First-principles data

PBE run on rhombohedral SrSc₂ZrO₆ (#155) finished: a = 5.682 Å, unit cell dimension c = 14.00 Å, density = 4.642 g/cm3, mean NN distance = 2.058 Å
r2SCAN run on monoclinic In₆Se₇ (#11), under biaxial strain of +2.4% in the (001) plane finished: a = 9.758 Å, lattice parameter b = 4.195 Å, unit cell dimension c = 17.51 Å, density = 5.872 g/cm3, mean NN distance = 2.726 Å, shortest In–neighbor distance in the first coordination shell = 2.637 Å [measured: In6Se7 (P21/m): a = 9.433 Å (on the paper's own axes)]
PBE run on ZnIn2SnO6 (P-6m2) finished: a = 3.557 Å, unit cell dimension c = 12.10 Å, density = 6.382 g/cm3, mean NN distance = 2.070 Å
PBE run on tetragonal RuCuAl₄ (#129) finished: a = 4.135 Å, unit cell dimension c = 11.64 Å, density = 4.550 g/cm3, mean NN distance = 2.521 Å, shortest Cu–neighbor distance in the first coordination shell = 2.506 Å, maximum first-shell Cu–neighbour separation r_max = 2.549 Å
PBEsol run on beta-Si₃N₄, at 5 GPa finished: a = 7.575 Å, unit cell dimension c = 2.894 Å, density = 3.240 g/cm3, mean NN distance = 1.726 Å, shortest N–neighbor distance in the first coordination shell = 1.723 Å, maximum first-shell N–neighbour separation r_max = 1.731 Å [measured: Si3N4 (β, P63/m) at ambient pressure: a = 7.608, c = 2.91 Å, density 3170 kg/m³]
r2SCAN run on tetragonal Tl₂CsScF₆ (#87), at 2 GPa finished: a = 6.327 Å, unit cell dimension c = 9.590 Å, density = 6.060 g/cm3, mean NN distance = 2.241 Å, shortest F–neighbor distance in the first coordination shell = 2.010 Å, maximum first-shell F–neighbour separation r_max = 2.023 Å
PBEsol run on Ba2HfTiSe6 (P-3m1), +2% uniaxial strain along [0001] finished: a = 6.997 Å, unit cell dimension c = 6.211 Å, density = 6.147 g/cm3, mean NN distance = 2.763 Å, shortest Ba–neighbor distance in the first coordination shell = 3.499 Å, maximum first-shell Ba–neighbour separation r_max = 3.780 Å
LDA run on Na2Mg3Te4 (P-43m) finished: a = 6.603 Å, density = 3.630 g/cm3, mean NN distance = 2.838 Å
PBEsol run on orthorhombic CSi₇ (#38), uniaxial strain ε = +1% along [010] finished: a = 3.629 Å, lattice parameter b = 7.439 Å, unit cell dimension c = 10.33 Å, density = 2.485 g/cm3, mean NN distance = 2.145 Å, shortest C–neighbor distance in the first coordination shell = 1.995 Å
PBEsol run on cubic PdCuNiSn (#216), at 2.5 GPa finished: a = 6.068 Å, density = 10.33 g/cm3, mean NN distance = 2.627 Å, shortest Sn–neighbor distance in the first coordination shell = 2.627 Å, maximum first-shell Sn–neighbour separation r_max = 2.627 Å, relative change in volume ΔV/V0 = -1.447 %
PBE run on Sn2GeSi7 (Cm), +1% biaxial strain in the (010) plane finished: a = 21.17 Å, lattice parameter b = 4.025 Å, unit cell dimension c = 5.795 Å, density = 3.542 g/cm3, mean NN distance = 2.437 Å, shortest Si–neighbor distance in the first coordination shell = 2.389 Å
PBE run on trigonal Dy₂Ti₃Ni₇ (#164) finished: a = 5.035 Å, unit cell dimension c = 7.992 Å
PBE run on tetragonal GaAl₃P₂Sb₂ (#115), under biaxial strain of +2% in the (001) plane finished: a = 4.234 Å, unit cell dimension c = 11.41 Å, density = 3.703 g/cm3, mean NN distance = 2.530 Å, shortest Al–neighbor distance in the first coordination shell = 2.455 Å, maximum first-shell Al–neighbour separation r_max = 2.658 Å
PBE run on Mg2CdZnTe4 (Pm), Pm order with 46% unlike pairs finished: a = 7.477 Å, lattice parameter b = 4.550 Å, unit cell dimension c = 7.910 Å, density = 4.546 g/cm3, mean NN distance = 2.756 Å
PBE+D3(BJ) run on trigonal ReMoS₂Te₂ (#156), under biaxial strain of -2% in the (0001) plane finished: a = 3.212 Å, unit cell dimension c = 13.00 Å, density = 8.598 g/cm3, mean NN distance = 2.496 Å, shortest Mo–neighbor distance in the first coordination shell = 2.392 Å, maximum first-shell Mo–neighbour separation r_max = 2.700 Å
PBEsol run on hexagonal Cu₃S₂Se (#187), uniaxial strain ε = +1.2% along [0001] finished: a = 3.784 Å, unit cell dimension c = 16.75 Å, density = 5.334 g/cm3, mean NN distance = 2.242 Å, shortest S–neighbor distance in the first coordination shell = 2.185 Å, maximum first-shell S–neighbour separation r_max = 2.330 Å